With GGA-PBEsol, we obtain for YVO3 (Pnma) a V/N of 11 Å3/atom. In experiments on it, the volume is 11.14 Å³/atom (diffraction).